Simulation summary

GGA-PBEsol run on B2 TiRu finished: unit cell dimension a = 3.046 angstrom, ρ_calc = 8.755 g/cm³, average nearest-neighbor distance = 2.638 angstrom [experiment: a = 3.06 Å]
SCAN+rVV10 run on cesium sodium osmium oxide CsNaOsO4 (I-4, no. 82), -1% uniaxial strain along [001] finished: calculated direct gap E_g,dir = 1.389 eV